When the (110) face of AgKC2 [P4/mmm] (14.9 Å thick) is calculated with DFT-HSE06, the mean nearest-neighbor separation is 1.899 Å, the z_max − z_min of the slab's atomic positions is 12.24 Å and the min. internuclear distance is 1.236 Å.
We ran DFT (LDA) on CoFe2Ge [F-43m] and found that its DOS near EF (about ±0.4 eV) is 0.811 states/eV per atom, its spin polarisation near the Fermi level is -17.84 % and its largest on-site spin moment is 2.534 Bohr magnetons.
When Si_In (site 3 of 6) in In3N2P [P3m1] (1-in-18 replacement) is calculated with DFT-PBEsol, the DOS near EF (about ±0.4 eV) is 0.081 states/eV per atom.
When Sr_Sn⁰ (8-fold site) in Sn5Au2Sr5 [C2/m] (relative to the pure elements, supercell of 36 atoms) is calculated with DFT (LDA) (remark: doubtful: it includes the strain energy of another functional's geometry), the formation enthalpy is 0.76 eV.
When ordered PbS0.5Se0.5 [I41/amd] is calculated with DFT-HSE06 (remark: doubtful: it includes the strain energy of another functional's geometry), the formation energy from the elements is -0.58 eV per atom.
We ran HSEsol on v_Sc⁰ (site 1 of 2) in Sc3SiSe2 [C2/c] (periodic cell with 36 atoms) and found that its DOS near EF (about ±0.4 eV) is 0.184 states/eV per atom.
When ordered Hf0.5Ti0.5NbO4 [Cmm2] is calculated with MACE-MPA-0 (machine-learned potential), the formation energy from the elements is -2.99 eV per atom.
When a neutral Al vacancy (5-fold site) in La2Zn5Al3 [P-4m2] (30-atom cell, from the pure elements) is calculated with PET-MAD-S 1.6 (machine-learned potential), the formation enthalpy is 0.97 eV.
We ran DFT-PBEsol on the (11-20) surface of Nb4GeC2Sb [P-6m2] (6.5 Å film) (remark: doubtful) and found that its DOS near EF (about ±0.2 eV) is 0.595 states/eV per atom.
We ran DFT-r2SCAN on v_Cu⁰ (next to 8 Pd) in Cu5Pd6Ge [Immm] (relative to the pure elements, supercell of 24 atoms) and found that its formation enthalpy is 0.76 eV.
We ran SCAN on the (11-20) face of ordered GeSe0.5Te0.5 [R3m] (8.2 Å thick) and found that its electron affinity (EA) is 4.14 eV.
We ran HSEsol on the (11-20) face of Ga2Ir2LaSr [P-3m1] (8.6 Å thick) and found that its WF is 3.02 eV.
When Sn3AuPd4Ba2 [C222] is calculated with DFT-r2SCAN, the DOS near EF (about ±0.4 eV) is 0.523 states/eV per atom.
When As_Te (site 1 of 4) in Cd7Se3Te4 [R3m] (1-in-12 replacement) is calculated with r2SCAN+D4, the substitution energy is 1.53 eV.
In experiments on Ba2SiO4 (Pnma), the formation enthalpy is -2297 kJ/mol (298 K, calorimetry). When beta-K2SO4-type Ba2SiO4 is calculated with DFT-HSE06 (remark: doubtful: it includes the strain energy of another functional's geometry), the formation energy from the elements is -3.14 eV per atom.
When UOS [P4/nmm] is calculated with PBEsol+U+SOC (remark: doubtful), the DOS near EF (about ±0.4 eV) is 0.026 states/eV per atom.
We ran DFT-HSE06 on Ga_Ge (6-fold site) in Ni3Ge2 [P2/c] (1-in-12 replacement) and found that its substitution energy is -0.26 eV.
We ran DFT-HSE06 on Ru3Nb3GeSi2 [P-62m] and found that its DOS near EF (about ±0.4 eV) is 0.454 states/eV per atom.
We ran DD-PBE0 on a neutral Al vacancy in CrAlF6 [R-3] (32-atom cell) (remark: doubtful) and found that its computed maximum gap around the Fermi energy is 5.783 eV, its computed HOMO-LUMO energy gap ΔEHL is 5.783 eV, its net spin magnetisation per cell is 3 Bohr magnetons and its largest on-site spin moment is 2.871 Bohr magnetons.
We ran vdW-DF-C09 on a neutral Mg vacancy (site 2 of 3) in Mg3Zr2Ga3 [Pmmm] (32-atom cell) and found that its DOS near EF (about ±0.4 eV) is 0.379 states/eV per atom.
We ran DFT-r2SCAN on Ni7Ca3SiGe [R3m] and found that its transverse wave speed cT in a polycrystalline solid is 2.981 km/s and its Debye temperature from elastic constants is 403.0 K.
When ZnCsAs [P-6m2] is calculated with DFT-HSE06, the formation energy from the elements is -0.51 eV per atom.
When Hf_As⁰ in CuHf6As2 [P31m] (periodic cell with 27 atoms) is calculated with DFT-r2SCAN, the mean radial displacement of the defect's first coordination shell (positive outward) is 0.072 Å and the largest atomic shift in the host crystal is 0.206 Å.
We ran SOGGA on V5S4 [I4/m] and found that its DOS near EF (about ±0.4 eV) is 0.600 states/eV per atom.
We ran DFT-PBEsol on Ga_Si in HfCo2Si2 [I4/mmm] (1-in-10 replacement) and found that its substitution energy is 1.27 eV.
We ran DFT-PBEsol on SnRhSr [P4/nmm] and found that its minimum optical phonon frequency ω_min at the Γ point (imaginary modes negative) is 79.97 cm-1.
We ran DFT-PBEsol on the (101) surface of Co3Pt2Al [P4/mmm] (10.4 Å film) and found that its net magnetic moment μ is 0.76 Bohr magnetons per atom.
When Ga3TiO6 [R3] is calculated with MACE-MPA-0 (machine-learned potential), the transverse wave speed cT in a polycrystalline solid is 3.499 km/s and the Debye temperature from elastic constants is 536.7 K.
We ran BEEF-vdW on the (101) face of Rb2TeBr4I2 [I4/m] (6.4 Å thick) and found that its computed band gap is 2.35 eV.
When a (10-10)-oriented film of MnSc6As2 (~12 Å thick, indexed on the ordered crystal's axes, outermost Sc replaced by Hf) is calculated with HSE03, the net magnetic moment μ is 0.18 Bohr magnetons per atom.
When a sheet of Hf2TiSnS8 [C2/m] (2 layers) is calculated with DFT-r2SCAN, the electron affinity (EA) is 5.80 eV.
When SnO2 (Pbcn) is measured, the band gap is 3.74 eV (film, optical transmission). We ran DSH on Au_Sn in α-PbO2-type SnO2 [Pbcn] (with 12.5% gold) and found that its computed maximum gap around the Fermi energy is 3.003 eV, its computed HOMO-LUMO energy gap ΔEHL is 3.003 eV, its net spin magnetisation per cell is 1 Bohr magnetons and its largest on-site spin moment is 0.397 Bohr magnetons.